BLYP run on magnetite (Fe3O4) [Fd-3m, #227] finished: spin moment per Fe atom = 3.41 μ_B; vs experiment: ordered moment = 4 μB (powder, for Fe, 298 K, A (tetrahedral) site, room temperature uncertain)
RPBE run on orthorhombic ZnEuGeS4 [Fddd, #70] finished: ΔHf = -0.9 eV atom⁻¹
MS2 run on tetragonal In2ZnTe4 [I-4, #82] finished: calculated Eg^dir = 1.12 eV; vs experiment: smallest direct gap = 1.87 eV (reflectivity)
PBE+D3 run on C15 Al2Gd finished: spin moment per Gd atom = 7.17 μ_B
RPBE run on hexagonal Co3LuB2 [P6/mmm, #191] finished: spin moment per Co atom = 0.00 μ_B
PBE0 run on B1 YN finished: calculated Eg^dir = 2.19 eV; vs experiment: smallest direct gap = 1.45 eV (powder, optical absorption edge)
revTPSS run on C14 Fe2Ta finished: ΔHf = -0.2 eV atom⁻¹; vs experiment: formation enthalpy = -57.8 kJ/mol, or -0.2 eV/atom
vdW-DF2 run on cubic Cd4As2Br3 [Pa-3, #205] finished: unit-cell edge length a = 13.251 Å; vs experiment: a = 12.625 Å (150 K, diffraction)
AM05 run on CsCl-type CsI finished: average volume per atom = 49 Å3/atom; vs experiment: volume = 47.62 Å³/atom (diffraction)
HSE06+D3 run on monoclinic CuBa2TeO6 [C2/m, #12] (remark: in its own antiferromagnetic order) finished: magnetization M = 0.0 μB/atom
DFT-HSE06 run on tetragonal InAgTe2 [I-42d, #122], geometry optimized at the r²SCAN+rVV10 level finished: calculated VBM–CBM gap = 1.0 eV; vs experiment: band gap = 1.04 eV
DFT-PBE run on LiBaB9O15 [R-3c] finished: unit-cell edge length a = 11.152 Å, lattice parameter c = 17.231 Å; vs experiment: a = 10.964, c = 17.033 Å (293 K, diffraction)
r²SCAN0 run on tetragonal Mn2BaSb2 [I4/mmm, #139] finished: ΔHf = -0.9 eV atom⁻¹
PBE0 run on kamiokite (Mo3Fe2O8) finished: ΔHf = -1.9 eV atom⁻¹
rev-vdW-DF2 run on CsCl-type NH4Cl [P-43m, #215] finished: average volume per atom = 9 Å3/atom
OFR2 run on Cr23C6 [Fm-3m] finished: ΔHf = -0.1 eV atom⁻¹; vs experiment: formation enthalpy = -328.4 kJ/mol, or -0.1174 eV/atom (cubic, 298 K)
HSE06+D3 run on cubic SnCoTi [F-43m, #216] finished: average volume per atom = 17 Å3/atom; vs experiment: volume = 18.08 Å³/atom (diffraction)
vdW-DF2 run on rock-salt EuTe [Fm-3m, #225] (remark: without LO-TO splitting) finished: highest optical phonon frequency at Γ = 96 cm-1; vs experiment: EuTe (Fm-3m): highest zone-centre phonon = 109.5 cm⁻¹ (film, 5 K, far-infrared transmission)
DFT-HSE06 run on rock-salt PbSe [Fm-3m] finished: average volume per atom = 29 Å3/atom; vs experiment: volume = 28.71 Å³/atom (diffraction)
AM05 run on hexagonal Sn3Sc5 [P63/mcm, #193] finished: unit-cell edge length a = 8.355 Å, lattice parameter c = 6.005 Å; vs experiment: a = 8.35, c = 6.055 Å (diffraction)
RPBE run on orthorhombic Tl3PS4 [Pnma, #62] (remark: it relaxed far from the starting structure) finished: unit-cell edge length a = 9.570 Å, b-axis length = 12.716 Å, lattice parameter c = 9.637 Å; vs experiment: a = 8.733, b = 10.849, c = 8.959 Å (diffraction, on the paper's own axes)
B3LYP run on RuSe2 [Pa-3] finished: calculated Eg^dir = 2.16 eV
r²SCAN+rVV10 run on rhombohedral AgAsSe2 [R-3m, #166] finished: unit-cell edge length a = 3.877 Å, lattice parameter c = 19.455 Å; vs experiment: a = 3.915, c = 20.376 Å (diffraction)
DFT (LDA) run on hexagonal Mn3Ge finished: spin moment per Mn atom = 1.46 μ_B; vs experiment: ordered moment = 2.4 μB (D0_19, for Mn, 77 K, composition Mn3.4Ge)
r²SCAN+D3 run on rhombohedral Bi2Te3 [R-3m, #166] finished: average volume per atom = 35 Å3/atom; vs experiment: volume = 33.87 Å³/atom (diffraction)
DFT (LDA) run on bcc Fe [Im-3m] finished: unit-cell edge length a = 2.752 Å; vs experiment: a = 2.94 Å (δ, bcc, high-temperature phase, above 1403 C)
LAK run on rock-salt SnTe [Fm-3m] finished: polycrystalline shear modulus G = 26.0 GPa, E (polycrystalline average) = 62.6 GPa, isotropic Poisson's ratio = 0.204, elastic stiffness c11 = 96.5 GPa, elastic stiffness c12 = 4.7 GPa, elastic stiffness c13 = 4.7 GPa; vs experiment: shear modulus = 20.8 GPa (isotropic average of measured elastic constants), Young's modulus = 51.2 GPa (ultrasonic pulse echo), Poisson's ratio = 0.267 (isotropic average of measured elastic constants), C11 = 112.5 GPa (298 K), C12 = 7.5 GPa (298 K)
HSEsol run on PdCrO2 [R-3m] (remark: in its own antiferromagnetic order) finished: magnetization M = 0.0 μB/atom
BLYP run on tetragonal Pb2CsBr5 finished: calculated VBM–CBM gap = 3.0 eV; vs experiment: optical gap = 3.4 eV (tetragonal layered, single crystal, UV-vis absorption)
revPBE+D3 run on perovskite YTiO3 [Pnma] finished: calculated VBM–CBM gap = 0.0 eV; vs experiment: band gap = 1.0 eV (Mott gap, approximate)
optB88-vdW run on monoclinic InKS2 [C2/c, #15] finished: unit-cell edge length a = 11.068 Å, b-axis length = 11.066 Å, lattice parameter c = 15.041 Å, unit-cell angle β = 100.81 degrees
vdW-DF2 run on hexagonal Ti5Si3 [P63/mcm, #193] finished: unit-cell edge length a = 7.563 Å, lattice parameter c = 5.216 Å; vs experiment: a = 7.47, c = 5.16 Å (D8_8, Mn5Si3 type)